Calculated properties

Compound	Symmetry	System	Theory	Average volume per atom [Å³/atom]	expt.
hexagonal MoWS2Se2	No. 187	-4.5% biaxial strain in the (0001) plane	LDA	17	-
beta-K2CO3	-	+1.5% uniaxial strain along [010]	PBE	17	unstrained K2CO3 (P21/c): volume 15.71 Å³/atom (diffraction)
orthorhombic Al3Cu3MoW	No. 25	+0.8% uniaxial strain along [100]	PBE	14	-
Mg4MnO5	I4/mmm	+1% biaxial strain in the (001) plane	rigid-ion Morse (force field)	10	-
rhombohedral AlB3N2P2	No. 160	at 6 GPa	PBE	10	-
trigonal Ga2NP	No. 156	-3% biaxial strain in the (0001) plane	PET-OMat-S (machine-learned potential)	15	-
trigonal BeMgO2	No. 156	+1.5% uniaxial strain along [1-100]	PBEsol	9	-
trigonal ordered Mg0.25Zn0.75S	No. 156	-	MACE-MPA-0 (machine-learned potential)	21	-